Calculated properties

Calculations on L12 ScAl$_{3}$ (Pm$\bar{3}$m) (-1.5% isotropic strain within the (001) plane) with PET-OMat-S (machine-learned potential) yield an elastic strain energy of 4.845 meV per atom and an average in-plane stress (tensile positive) of -3.106 GPa.
With r2SCAN, we obtain for the cobalt platinum silicide Co$_{2}$Pt$_{3}$Si$_{10}$ (I4/mmm) (-2.4% isotropic strain within the (001) plane) a volume per atom of 14 Å³/atom.
With PBEsol, we obtain for Cd3ZnS3Se (Pm) a volume per atom of 24 Å³/atom.
With PBE, we obtain for a 2D sheet of hafnium zirconium niobium selenide HfZrNb$_{2}$Se$_{8}$ (fixed HfZrTi$_{2}$Se$_{8}$ cell) a workfunction of 5.0 eV.
Calculations on Be$_{2}$Zn$_{2}$STe$_{3}$ (Cm) (+1% isotropic strain within the (001) plane) with PBEsol yield a cell length a of 13.24 Å, a cell parameter along the b axis of 4.053 Å, a unit-cell edge length c of 6.929 Å, a ρ$_{calc}$ of 5.112 g/cm³, a mean NN distance of 2.339 Å and a minimum first-shell coordination distance d$_{min}$ of Be of 2.117 Å.
With PBEsol, we obtain for CaMnAsBr (Pmm2) (remark: not the ground state) a net spin moment of 1.2 μB/atom.
With PBEsol, we obtain for the lithium tantalum niobium oxide Li$_{2}$TaNbO$_{6}$ (C2) (+1% isotropic strain within the (100) plane) a volume per atom of 12 Å³/atom.
With RPBE+D3, we obtain for GaAlNP (Pmc2$_{1}$) (-0.75% isotropic strain within the (001) plane) a calculated direct band gap of 0.389 eV.
When unstrained HInO2 (Pmn21) is measured, the volume is 9.80 Å³/atom (diffraction). With PBEsol, we obtain for HInO$_{2}$ (Pmn2$_{1}$) (uniaxial [001] strain of +1.5%) a volume per atom of 10 Å³/atom.
In the lab, ZrSiO4 (phase not stated) shows a density of 4.7 g/cm³. With PBEsol, we obtain for ZrSiO4 (C2/m) a ρ$_{calc}$ of 4.190 g/cm³, a mean NN distance of 1.753 Å, a cell length a of 12.23 Å, a cell parameter along the b axis of 3.726 Å, a unit-cell edge length c of 6.928 Å and a lattice angle β of the conventional cell of 113.0 °.
Calculations on Sr4AlVO8 (C2/m) with r2SCAN (remark: doubtful) yield an electron effective mass of 1.78 mₑ.
In the lab, SrHCl (P4/nmm) shows a volume of 19.50 Å³/atom (diffraction). Calculations on SrHCl (P6$_{3}$/mmc) with PET-OMAD-S (machine-learned potential) yield a volume per atom of 19 Å³/atom.